DFT results

Compound & Symmetry & System & Functional & Formation enthalpy [eV per atom] & observed \\
\hline
Sc2SeS2 & C2/m & - & r²SCAN & -2.09 & - \\
CdAlSbSe & R3m & - & HSE & -0.53 & - \\
ZnCrF$_{6}$ & R$\bar{3}$ & - & r2SCAN+U & -2.64 & - \\
BaZnCl$_{4}$ & Pbcn & - & r²SCAN & -2.17 & - \\
Ac$_{4}$P$_{3}$S & Cmmm & - & r2SCAN+rVV10 & -1.95 & - \\
SrGa2O4 & Pnma & - & r²SCAN & -2.36 & - \\
SrFeSbO$_{5}$ & C2/c & - & r²SCAN & -2.12 & - \\
MgBr$_{2}$ & P$\bar{3}$m1 & - & r2SCAN+U & -1.72 & formation enthalpy = -524.2 kJ/mol, or -1.811 eV/atom (powder, 298 K, solution calorimetry) \\
ZnInAsSe & R3m & - & HSE & -0.56 & - \\
Cr$_{3}$MnGa$_{2}$ & P4mm & no spin & r²SCAN & 0.14 & - \\
Ca$_{6}$N$_{3}$I$_{2}$Cl & P$\bar{3}$m1 & - & r²SCAN & -1.52 & - \\
CdGa4Sb4S & R3m & - & rev-vdW-DF2 & -0.23 & - \\
AgZn$_{2}$AlS$_{4}$ & I$\bar{4}$2m & - & r²SCAN & -0.94 & - \\
DyCo2Ge2 & I4/mmm & - & GGA-PBEsol & -0.68 & - \\
KIrS$_{2}$ & R$\bar{3}$m & - & r2SCAN+rVV10 & -0.88 & - \\
Dy$_{2}$GeCl$_{2}$ & R$\bar{3}$m & - & HSE06+D3 & -1.87 & - \\
Zn2Ni11O13 & Immm & - & r2SCAN+U & -1.29 & - \\
Nb$_{3}$AlC$_{2}$ & P6$_{3}$/mmc & - & r²SCAN & -0.64 & - \\
calcium ferrite-type MgAl$_{2}$O$_{4}$ & Pnma & - & r2SCAN0 & -3.23 & MgAl2O4 (spinel, Fd-3m): formation enthalpy = -2300.3 kJ/mol (298 K) \\
Mn$_{4}$GaAl$_{5}$ & C2/m & - & r²SCAN & -0.21 & - \\
Li2CaSiO4 & I-42m & - & r2SCANh & -2.93 & - \\
CuIn3P2Te2 & P-4m2 & - & r²SCAN & -0.36 & - \\
Zn$_{2}$OS & I$\bar{4}$2d & - & HSE & -1.19 & - \\
ScHfGe$_{4}$ & Amm2 & - & r²SCAN & -0.54 & - \\